DFT-r2SCAN predicts that Ir2PaLu [Cm, No. 8] has a ΔHf of -1.00 eV atom⁻¹.
DFT-HSE06 gives Hf2Ba7O11 [I4/mmm, No. 139] a calculated E_gap of 3.85 eV.
DFT-r2SCAN gives MnNiSe2 [P-3m1, No. 164] a total magnetic moment per atom of 0.75 μB per atom.
DFT-r2SCAN gives high-temperature Ru2Ge3 a total magnetic moment per atom of 0.00 μB per atom.
As measured, Mn2O3 (Ia-3) has a volume of 10.44 Å³/atom (diffraction). r²SCAN+U predicts that Mn2O3 [R-3, No. 148] has a cell volume per atom of 10.3 Å³ per atom.
DFT-r2SCAN gives SrNi2AlO6 [P-1] a crystallographic density Dx of 4.51 g cm⁻³, a decomposition energy (negative if stable) of 5 meV atom⁻¹ and an E_coh of 5.24 eV atom⁻¹.
r²SCAN+U gives PbNiYb2 [Amm2, No. 38] an energy of the trivalent state relative to the divalent state of 0.28 eV per ion and a volume reduction of the trivalent state relative to the divalent state of 10.1 %.
a study of an altermagnet's splitting in HSE06 (with r²SCAN's k-mesh correction) gives V2Ni3O8 [P2_1/c, No. 14] (remark: from a coarse k-mesh) a HSE06-calculated average altermagnetic (AM) splitting of opposite-spin bands of 0.029 eV.
DFT-r2SCAN gives full-Heusler GaVFe2 a calculated E_gap of 0.00 eV.
r²SCAN+rVV10 predicts that PdK2As2 [Cmcm, No. 63] has a crystallographic density Dx of 4.05 g cm⁻³, a decomposition energy (negative if stable) of -69 meV atom⁻¹ and an E_coh of 3.09 eV atom⁻¹.
DFT-r2SCAN gives KB6 [Pm-3m, No. 221] a ΔHf of -0.08 eV atom⁻¹.
DFT-PBE predicts that BiRhSm [Pnma, No. 62] has a ΔHf of -0.72 eV atom⁻¹.
r²SCANh gives La2NTeF [Cmme, No. 67] a calculated Eg^dir of 2.88 eV, a crystallographic density Dx of 6.25 g cm⁻³ and a decomposition energy (negative if stable) of -59 meV atom⁻¹.
DFT-r2SCAN gives PdNiAg2F6 [R-3, No. 148] a ΔHf of -1.57 eV atom⁻¹.
DFT-r2SCAN gives NaTl2 [P6/mmm] a cell volume per atom of 28.3 Å³ per atom.
r²SCAN+D4 gives CdZn(OH)4 [Pm] a total magnetic moment per atom of 0.00 μB per atom.
DFT-r2SCAN gives NbSrKO4 [P-1, No. 2] a ΔHf of -2.88 eV atom⁻¹.
DFT-r2SCAN gives Zr2FeS4 [Cm, No. 8] a ΔHf of -1.51 eV atom⁻¹.
DFT-r2SCAN predicts that CuNb2C MAX phase has a crystallographic density Dx of 7.77 g cm⁻³, a decomposition energy (negative if stable) of 197 meV atom⁻¹ and a N(EF) of 0.64 per eV per atom.
DFT-r2SCAN gives KCuSe [I4/m] a crystallographic density Dx of 4.02 g cm⁻³, a decomposition energy (negative if stable) of 36 meV atom⁻¹ and an E_coh of 3.21 eV atom⁻¹.
DFT-r2SCAN predicts that W2VTa [F-43m, No. 216] has a crystallographic density Dx of 15.86 g cm⁻³, an E_coh of 7.21 eV atom⁻¹ and a N(EF) of 0.86 per eV per atom.
DFT-r2SCAN gives RuGdCa2O6 [C2/m, No. 12] a calculated E_gap of 1.13 eV.
DFT-r2SCAN gives U2ReC2 [I4/mmm] a max. atomic moment of 0.66 μB, a magnetisation μ0M of 0.00 T, an unsigned degree of spin polarisation at EF of 0.0 % and an energy gain of the FM state over the most stable alternative spin configuration of -15 meV per magnetic atom.
r²SCAN+rVV10 predicts that Ba5H8Cl2 [R3m, No. 160] has a crystallographic density Dx of 4.13 g cm⁻³, a decomposition energy (negative if stable) of 44 meV atom⁻¹ and an E_coh of 3.29 eV atom⁻¹.
r²SCAN+rVV10 predicts that Ni2BaSb2 [I4/mmm, No. 139] has a total magnetic moment per atom of 0.00 μB per atom.
DFT-r2SCAN predicts that VLi2NaO4 [Pmn2_1, No. 31] has a ΔHf of -2.49 eV atom⁻¹.
DFT-PBE predicts that CrK2Se2 [Cmcm, No. 63] has a cell volume per atom of 30.5 Å³ per atom.
DFT-r2SCAN gives double perovskite ReCdBa2O6 a cell volume per atom of 14.5 Å³ per atom.
DFT-PBE gives ZrAs2 [Pnma, No. 62] a crystallographic density Dx of 6.90 g cm⁻³, a decomposition energy (negative if stable) of -79 meV atom⁻¹, an E_coh of 4.90 eV atom⁻¹ and a N(EF) of 0.12 per eV per atom.
r²SCAN+rVV10 predicts that MoSi3N4F4 [P-3, No. 147] has a total magnetic moment per atom of 0.00 μB per atom.
r²SCAN+rVV10 gives ReNbO4Cl4 [Cm, No. 8] a crystallographic density Dx of 3.96 g cm⁻³, a decomposition energy (negative if stable) of -9 meV atom⁻¹ and an E_coh of 4.87 eV atom⁻¹.
DFT-r2SCAN predicts that β-SrCN2 [R-3m, No. 166] has a modulus of elasticity in shear of 13 GPa and a modulus of elasticity of 36 GPa.